Compound	Space group	System	Functional	Remark	Result	lab value
TiSi₃O₈	Cmmm	-	PET-MAD-S 1.6 (machine-learned potential)	-	mean lattice thermal conductivity at 300 K 25.46 W/(m K); mean lattice thermal conductivity at 300 K with a single isotope of each element 25.75 W/(m K)	-
HfSnO₄	P4̄2₁m	m/n superlattice, m = 2, n = 2	DFT (r2SCAN)	-	mean lattice thermal conductivity at 300 K 23.20 W/(m K); lattice thermal conductivity across the c axis at 300 K 20.89 W/(m K); lattice thermal conductivity along the c axis at 300 K 27.81 W/(m K); mean lattice thermal conductivity at 300 K with a single isotope of each element 23.57 W/(m K)	-
MgTe	R3m	+1% biaxial strain in the (0001) plane	PET-OMat-S (machine-learned potential)	-	mean lattice thermal conductivity at 300 K 11.67 W/(m K); lattice thermal conductivity across the c axis at 300 K 11.90 W/(m K); lattice thermal conductivity along the c axis at 300 K 11.22 W/(m K); mean lattice thermal conductivity at 300 K with a single isotope of each element 12.16 W/(m K)	-
Ga₂AlN₃	I4̄m2	under 2.5 GPa pressure	PET-OMAD-S (machine-learned potential)	-	mean lattice thermal conductivity at 300 K 112.4 W/(m K); lattice thermal conductivity across the c axis at 300 K 124.5 W/(m K); mean lattice thermal conductivity at 300 K with a single isotope of each element 122.7 W/(m K)	-
2H-YCuO₂	-	(101̄0)-plane biaxial strain: -1.6%	PET-OMat-S (machine-learned potential)	-	mean lattice thermal conductivity at 300 K 14.60 W/(m K); lattice thermal conductivity across the c axis at 300 K 13.83 W/(m K); lattice thermal conductivity along the c axis at 300 K 16.13 W/(m K); mean lattice thermal conductivity at 300 K with a single isotope of each element 14.73 W/(m K)	-
Cu2ZnSnS4	I-4	-2.4% biaxial strain in the (001) plane	PET-OMat-S (machine-learned potential)	-	mean lattice thermal conductivity at 300 K 9.076 W/(m K); lattice thermal conductivity across the c axis at 300 K 8.844 W/(m K); lattice thermal conductivity along the c axis at 300 K 9.541 W/(m K); mean lattice thermal conductivity at 300 K with a single isotope of each element 9.197 W/(m K)	unstrained Cu2ZnSnS4 (I-4): thermal conductivity = 5.1 W/(m K) (single crystal, 295 K, 3-omega method), thermal conductivity = 4.72 W/(m K) (300 K)
ordered Mg₀.₇₅Zn₀.₂₅O	P3m1	(0001)-plane biaxial strain: +0.75%	DFT (r2SCAN)	-	mean lattice thermal conductivity at 300 K 40.60 W/(m K); lattice thermal conductivity across the c axis at 300 K 50.24 W/(m K); lattice thermal conductivity along the c axis at 300 K 21.34 W/(m K); mean lattice thermal conductivity at 300 K with a single isotope of each element 44.04 W/(m K)	-
CaAl₂C₂	P3̄m1	under 8 GPa pressure	PET-OMat-S+D3(BJ) (machine-learned potential)	-	mean lattice thermal conductivity at 300 K 39.03 W/(m K); lattice thermal conductivity across the c axis at 300 K 44.86 W/(m K); lattice thermal conductivity along the c axis at 300 K 27.37 W/(m K); mean lattice thermal conductivity at 300 K with a single isotope of each element 40.23 W/(m K)	-
Ca3MgTe4	P-43m	-	DFT (r2SCAN)	-	mean lattice thermal conductivity at 300 K 2.692 W/(m K); mean lattice thermal conductivity at 300 K with a single isotope of each element 2.737 W/(m K)	-
c-boron nitride	-	under uniaxial strain of -1% in the [111] direction	PET-OMat-S+D3(BJ) (machine-learned potential)	-	mean lattice thermal conductivity at 300 K 841.2 W/(m K); lattice thermal conductivity across the c axis at 300 K 824.0 W/(m K); lattice thermal conductivity along the c axis at 300 K 875.6 W/(m K); mean lattice thermal conductivity at 300 K with a single isotope of each element 1712 W/(m K)	unstrained BN (F-43m): thermal conductivity = 760 W/(m K) (300 K); unstrained BN (cubic, F-43m): thermal conductivity = 6 W/(cm K) (polycrystal); unstrained BN (zincblende, F-43m): thermal conductivity = 7.4 W/(cm K)
InGaBAs3	Cm	-	DFT-PBEsol	doubtful	mean lattice thermal conductivity at 300 K 18.24 W/(m K); mean lattice thermal conductivity at 300 K with a single isotope of each element 18.45 W/(m K)	-
ordered MgTe₀.₂₅S₀.₇₅	P4̄3m	-	DFT (r2SCAN)	-	mean lattice thermal conductivity at 300 K 14.46 W/(m K); mean lattice thermal conductivity at 300 K with a single isotope of each element 15.25 W/(m K)	-
Al₂BP₃	I4̄m2	-	PET-OMat-S (machine-learned potential)	-	mean lattice thermal conductivity at 300 K 45.55 W/(m K); lattice thermal conductivity across the c axis at 300 K 49.24 W/(m K); mean lattice thermal conductivity at 300 K with a single isotope of each element 45.91 W/(m K)	-
CdZn₂Se₃	P31m	-	PET-OMat-S (machine-learned potential)	-	mean lattice thermal conductivity at 300 K 5.189 W/(m K); lattice thermal conductivity across the c axis at 300 K 5.150 W/(m K); lattice thermal conductivity along the c axis at 300 K 5.269 W/(m K); mean lattice thermal conductivity at 300 K with a single isotope of each element 5.295 W/(m K)	-
ZnGa2GeN4	Pmm2	-	PET-OMat-S (machine-learned potential)	-	mean lattice thermal conductivity at 300 K 47.67 W/(m K); mean lattice thermal conductivity at 300 K with a single isotope of each element 51.35 W/(m K)	-
ordered MgS₀.₂₅Se₀.₇₅	Pm3̄m	under uniaxial strain of -1.6% in the [110] direction	DFT-PBEsol	doubtful: the k-mesh, or the interpolation on it, may be too coarse	mean lattice thermal conductivity at 300 K 7.588 W/(m K); mean lattice thermal conductivity at 300 K with a single isotope of each element 7.733 W/(m K)	-